First-principles data

| Crystal | Space group | System | Method | Volume [Å³/atom] | experiment |
|---|---|---|---|---|---|
| CsAgO | I4/mmm | started as I-4m2 | MACE-MPA-0 (machine-learned potential) | 28 | volume = 26.96 Å³/atom (diffraction) |
| TiTaRu₂ | P4/mmm | - | r2SCAN | 15 | - |
| SbBN₂ | P-3m1 | - | rev-vdW-DF2 | 14 | - |
| ordered Ti₀.₈Zr₀.₂N | R-3m | at 6 GPa | PBEsol | 10 | - |
| W2Mo2SeSTe6 | Pm | - | LDA | 23 | - |
| DyNiGe | Pnma | - | PBE | 18 | - |
| Ti₂VTa₂C₅ | R-3m | - | PBE | 10 | - |
| Na₂Mn₂Sb₂O₇ | P-3m1 | - | PBE+U | 19 | - |
| BiPFe2O6 | R3m | spins ferromagnetic | PBEsol | 12 | - |
| BaPbPI | Pmm2 | - | PBE | 49 | - |
| Ga3Al2N5 | I-4m2 | -1% uniaxial strain along [100] | PBE | 11 | - |
| Mg2ZnO3 | I4/mmm | -0.8% biaxial strain in the (001) plane | rigid-ion Morse (force field) | 9 | - |
| Hf3CrC2N2 | P4mm | -1% biaxial strain in the (001) plane | PBE | 11 | - |
| sillimanite (Al2SiO5) | Pnma | +2% uniaxial strain along [001] | PET-MAD-S 1.6 (machine-learned potential) | 10 | unstrained Al2SiO5 (Pnma): volume = 10.38 Å³/atom (298 K, diffraction) |
| rock-salt CdS | Fm-3m | - | r2SCAN+rVV10 | 20 | CdS (F-43m): volume = 24.81 Å³/atom (diffraction) |
| Rh₂Co₄Ni | Imm2 | - | PBE | 12 | - |
| In₂GaAlP₄ | P-4m2 | - | GFN1-xTB (tight binding) | 24 | - |
| Cu2CdTiTe4 | I-42m | -0.5% uniaxial strain along [110] | PBE | 30 | - |
| RuCoNiPdSi₈ | R3m | - | r2SCAN+rVV10 | 14 | - |
| RuCuAl₂ | P4/mmm | - | PBEsol | 13 | - |
| Rb₆AuCuO₂ | P-6m2 | +3.6% biaxial strain in the (0001) plane | PBEsol | 36 | - |
| LiIn | Pm-3m | - | revPBE | 20 | LiIn (Fd-3m): volume = 19.53 Å³/atom (diffraction) |
| defect chalcopyrite cadmium indium telluride | - | +0.8% uniaxial strain along [001] | LDA | 33 | unstrained CdIn2Te4 (I-4): volume = 34.10 Å³/atom (diffraction) |
| Hf2Nb2VC5 | R3m | - | SevenNet-l3i5 (machine-learned potential) | 11 | - |